Benchmark for C16H12O2 (P21/c)

### Volume
| source | value | notes |
|---|---|---|
| rVV10 | 9.551 Å³/atom | calculated |
| HSE06+D3 | 9.706 Å³/atom | calculated |
| SevenNet-l3i5+D3(BJ) (machine-learned potential) | 9.349 Å³/atom | calculated |
| expt. | 9.68 Å³/atom | 296 K, diffraction |